First-principles data

hexagonal ZrTaW4 [P6_3mc] by r²SCAN-L -> volume 18.1 Å³/atom
Sc2S3 [Fddd], Cd substituting for Sc (site 1 of 2), 1 in 16 by r2SCAN -> lattice constant a 7.417 Å, lattice constant b 10.40 Å, lattice constant c 22.22 Å, mean distance from the doped site to its 6 nearest neighbours 2.686 Å, change in volume per atom 0.337 %
tetragonal MnNi3 [I4/mmm], (100) facet, 8.8 Å slab by GAM -> magnetic moment 1.42 μB/atom
hexagonal Ca3CoIn3Sn2 [P-62m], neutral calcium vacancy, 27-atom supercell by r²SCAN+rVV10 -> density of states within about 0.4 eV of the Fermi level 0.553 states/eV per atom
tetragonal SrMnGe [P4/nmm] by r2SCAN -> density of states within about 0.2 eV of the Fermi level 0.650 states/eV per atom, spin polarisation near the Fermi level -9.00 %, largest spin moment on one atom 3.304 μB [measured: ordered moment 3.29 μB (powder, for Mn, neutron diffraction)]
tetragonal Nb2CrPt9 [P4/mmm] by r2SCAN -> lattice constant a 3.962 Å, lattice constant c 11.84 Å
monoclinic HfZr3Se12 [Cm] by r²SCAN+D3(BJ) -> volume 23.9 Å³/atom
tetragonal In8Se [I4/mmm] by r2SCAN -> lattice constant a 11.53 Å, lattice constant c 3.582 Å, density 6.954 g/cm³, mean distance to the nearest neighbour 3.153 Å, shortest distance between two atoms 3.082 Å
cubic Li3BaNb4O12 [Im-3], neutral native oxygen interstitial, supercell size: 40 atoms, reference: pure elements by r2SCAN -> formation energy -1.11 eV
monoclinic Hf2Co4Ga3 [C2/m], (110) facet, 11.1 Å slab by HSE06 (remark: doubtful) -> work function 3.41 eV
tetragonal W2IrPt [P4/mmm], (110) facet, 7.7 Å slab by HSE12s -> density of states within about 0.2 eV of the Fermi level 0.492 states/eV per atom
tetragonal Al2MoO6 [P4_2/mnm] by LAK -> electron effective mass 1.08 m_e